Computed values

When a substitutional tungsten impurity at the zirconium site in ZrTiN2 (P3m1, #156) (sublattice concentration 1/9) is calculated with PBEsol, the lattice parameter a is 3.027 Å, the c lattice constant is 5.261 Å, the average of the 6 shortest interatomic distances from the doping site is 2.156 Å and the volumetric strain based on volume per atom is -1.067 %. When a substitutional mercury impurity at the indium site (next to 1 As and 3 P) in InGaPAs (P3m1, #156) (12.5% Hg substitution) is calculated with PBE, the calculated gap between the highest occupied and lowest unoccupied levels is 0.000 eV. We ran PW91 on normal spinel Mg2SnO4 (Fd-3m, #227) and found that its calculated band-gap energy is 1.9 eV. When a substitutional nickel impurity at the zinc site (site 1 of 2) in Mg3CdZn2O6 (P3m1, #156) (sublattice concentration 1/6) is calculated with HSE06 (remark: doubtful), the calculated largest gap near EF is 1.128 eV. When a sheet of Janus SnSSe (P3m1) (2 layers) is calculated with HSE06@PBE, the calculated band-gap energy is 1.4 eV. Measurements on SnSSe (alloy, P-3m1) find a band gap of 1.59 eV (nanostructure, diffuse reflectance). When the (010) surface of HfZrSi2 (P21/m) (7.6 Å film) is calculated with WC (remark: doubtful: it includes the strain energy of another functional's geometry), the surface energy σ is 2.1 J m⁻². We ran r²SCAN+D3(BJ) on a 2D slab of portlandite CaH2O2 (2L) and found that its effective mass of electrons is 0.76 m_0. We ran rigid-ion Morse (force field) on the (001) surface of NiO (Fm-3m) (6.1 Å film) (remark: not the ground state) and found that its surface energy σ is 1.1 J m⁻². We ran HSE06@PBE on a sheet of Bi2Sb2STeSe4 (Pm) (1 layer) (remark: doubtful) and found that its electron affinity χ is 4.8 eV. We ran AM05 on a (110)-oriented TiNbRu2 surface (P4/mmm, #123) (8.6 Å thin film) (remark: doubtful) and found that its density of electronic states g(E) within roughly 0.2 eV on either side of the Fermi level is 0.764 states/eV per atom. We ran WC on a (10-10)-oriented wurtzite ZnS surface (P6_3mc, #186) (9.8 Å thin film) (remark: doubtful: it includes the strain energy of another functional's geometry) and found that its surface energy σ is 0.5 J m⁻². When MgCdZn4O6 (R3, #146) is calculated with PBE+D3(BJ) (remark: doubtful: it includes the strain energy of another functional's geometry), the enthalpy of formation is -1.5 eV/atom. When the (110) surface of HfGeTe4 (Cmc21) (11.5 Å film) is calculated with LDA, the electron affinity χ is 4.4 eV. We ran PBEsol on PdNiTe2Se2 (P2/m, #10) and found that its lattice parameter a is 4.974 Å, its b-axis length is 3.711 Å and its c lattice constant is 6.648 Å. When a substitutional arsenic impurity at the sulfur site in BaAg2S2 (C2/m, #12) (8.33% As doping, -3% biaxial strain in the (10-10) plane) is calculated with r²SCAN+D3(BJ), the calculated largest gap near EF is 1.126 eV and the calculated gap between the highest occupied and lowest unoccupied levels is 0.000 eV. When a neutral silicon vacancy (site 5 of 5) in SnSi5 (P3m1, #156) (24 atoms per supercell) is calculated with PBEsol (remark: doubtful: the moment doesn't fit the electron count, so bands are partly filled on this k-mesh), the net μ_spin per cell is 0.661 μ_B and the largest on-site spin moment is 0.086 μ_B.